First-principles data

Task: estimate the r2SCAN+rVV10 result for orthorhombic CuO (Cmce, #64) (+2.4% biaxial strain in the (001) plane).
Answer: volume 10 Å³ per atom
When unstrained CuO (C2/c) is measured, the volume is 9.85 Å³/atom (diffraction).

Q: What does r2SCAN+D3(BJ)-ATM give for rhombohedral Zn5S3Se2 (R3m, #160) (at 1 GPa)?
A: The volume is 20 Å³ per atom.

Task: estimate the GFN1-xTB (tight binding) result for hexagonal W3NbS8 (P-6m2, #187) (-1.2% biaxial strain in the (0001) plane).
Answer: volume 17 Å³ per atom

Task: estimate the PET-MAD-S 1.6 (machine-learned potential) result for Li2BiSbO6 (P4/m) (at 9 GPa).
Answer: volume 11 Å³ per atom

Q: What does PET-OMat-S (machine-learned potential) give for rhombohedral TaLi8O6 (R-3, #148)?
A: The volume is 9 Å³ per atom.

Task: estimate the PBEsol result for cubic K2TeCl6 (Fm-3m).
Answer: volume 28 Å³ per atom
When it is measured, the volume is 28.96 Å³/atom (diffraction).

Q: What does LAK give for Ba3O2Se (P-3m1)?
A: The volume is 26 Å³ per atom.

Q: What does MACE-MPA-0 (machine-learned potential) give for cubic ZrNiK2O4 (F-43m, #216)?
A: The volume is 22 Å³ per atom.

Task: estimate the LAK result for hexagonal Lu2O3 (+0.75% biaxial strain in the (0001) plane).
Answer: volume 13 Å³ per atom
When unstrained Lu2O3 (I213) is measured, the volume is 13.94 Å³/atom (diffraction).

Q: What does PBEsol give for rhombohedral FeCdOS (R3m, #160) (-1.5% uniaxial strain along [0001])?
A: The volume is 14 Å³ per atom.

Task: estimate the r2SCAN result for NaCuO2 (Cmcm).
Answer: volume 13 Å³ per atom
When NaCuO2 (C2/m) is measured, the volume is 11.45 Å³/atom (diffraction).

Task: estimate the PBEsol result for cubic Laves phase Al2Sc.
Answer: volume 18 Å³ per atom

Q: What does PBEsol give for tetragonal HfBa2O4 (I4/mmm, #139) (-2% uniaxial strain along [001])?
A: The volume is 16 Å³ per atom.

Q: What does PBE give for tetragonal Pd5Cu3 (I4/mmm, #139)?
A: The volume is 14 Å³ per atom.

Q: What does PBEsol give for wurtzite InAs (-0.5% biaxial strain in the (0001) plane)?
A: The volume is 28 Å³ per atom.
Experiment gives unstrained InAs (F-43m) a volume of 27.79 Å³/atom (diffraction).

Task: estimate the r2SCAN result for tetragonal Mg2SSe (P-4m2, #115) (+1.2% biaxial strain in the (001) plane).
Answer: volume 24 Å³ per atom

Q: What does PBEsol give for monoclinic Zr2HfCN2 (C2/m, #12)?
A: The volume is 12 Å³ per atom.

Task: estimate the rigid-ion Morse (force field) result for monoclinic GeZrO4 (P21/m, #11) (remark: doubtful: it relaxed to a cell whose proportions differ from the given one's by over 8%).
Answer: volume 12 Å³ per atom
In the lab, GeZrO4 (I41/a) shows a volume of 10.41 Å³/atom (diffraction).

Task: estimate the PBE result for monoclinic VTaS5 (Pm, #6).
Answer: volume 27 Å³ per atom

Task: estimate the PBE result for rhombohedral Nb3TaC3 (R3m, #160) (+1% biaxial strain in the (0001) plane).
Answer: volume 13 Å³ per atom

Q: What does PBE give for orthorhombic MgB2Ge2 (Pnnm, #58)?
A: The volume is 16 Å³ per atom.

Task: estimate the PBEsol result for orthorhombic AuNi3 (Imm2, #44).
Answer: volume 12 Å³ per atom

Q: What does rev-vdW-DF2 give for tetragonal ScLuN2 (P4/mmm, #123)?
A: The volume is 12 Å³ per atom.

Q: What does PET-OMat-S+D3(BJ) (machine-learned potential) give for trigonal HgPbS2 (P3m1, #156)?
A: The volume is 29 Å³ per atom.